r2SCAN gives rhombohedral LiIrF$_{6}$ (space group R$\bar{3}$, No. 148) an average volume per atom of 12.3 Å³ per atom. Experimentally, LiIrF6 (R-3) has a volume of 12.60 Å³/atom (diffraction).